Computed values

When As2 Nb1 P2 W1 in Cm, no. 8 (+3% uniaxial strain along [001]) is calculated with PET-OMat-S (machine-learned potential), the volume is 17.1 Å³/atom.
We ran DFT (PBE) on Au1 Cl1 Te2 in Cmcm, no. 63 (-0.5% uniaxial strain along [100]) and found that its volume is 28.2 Å³/atom. Measurements on unstrained Au1 Cl1 Te2 (Cmcm) find a volume of 26.16 Å³/atom (diffraction).
We ran DFT (LDA) on Al1 Bi2 O6 Ti1 in I4/m, no. 87 (at 12 GPa) and found that its volume is 10.5 Å³/atom.
We ran DFT (LDA) on Al5 Co1 Ti1 W1 in P4/mmm, no. 123 and found that its volume is 14.0 Å³/atom.
When Al1 Ga3 In1 Sb5 in Pm, no. 6 (+2% uniaxial strain along [001]) is calculated with CHGNet 0.3.0 (machine-learned potential), the volume is 31.2 Å³/atom.
When Al3 C1 Ni9 in P4/mmm, no. 123 (at 9 GPa) is calculated with DFT (PBE), the volume is 10.7 Å³/atom.
When Co1 F11 Hf2 K1 in C2/m, no. 12 is calculated with PBE+U, the volume is 15.5 Å³/atom.
We ran r2SCAN+D3(BJ) on GaBNP in R3m and found that its volume is 11.7 Å³/atom.
We ran LAK on In3GaPAs3 in Pmm2 (-1.5% uniaxial strain along [100]) and found that its volume is 27.3 Å³/atom.
When C3 Ge5 in P-43m, no. 215 is calculated with BLYP, the volume is 15.9 Å³/atom.
We ran rVV10 on Al2B2N3As in Pmm2 (at 4 GPa) and found that its volume is 12.8 Å³/atom.
When zinc-blende Si₀.₅Ge₀.₅ (at 3 GPa) is calculated with Tersoff (force field), the volume is 20.6 Å³/atom.
When C15 Laves phase TaV₂ (-1.5% biaxial strain in the (001) plane) is calculated with SevenNet-0 (machine-learned potential), the volume is 15.0 Å³/atom. Experiment gives unstrained TaV2 (Fd-3m) a volume of 15.29 Å³/atom (diffraction).
When C2 Ge1 Si4 Sn1 in Pm, no. 6 is calculated with GFN1-xTB (tight binding), the volume is 16.6 Å³/atom.
When Co1 Fe3 Ni5 Pt3 in Pmm2, no. 25 (-1.5% biaxial strain in the (001) plane) is calculated with DFT (PBE), the volume is 12.3 Å³/atom.
When ordered InP₀.₆₂₅As₀.₃₇₅ in Pm, no. 6 is calculated with PET-OMAD-S (machine-learned potential), the volume is 26.4 Å³/atom.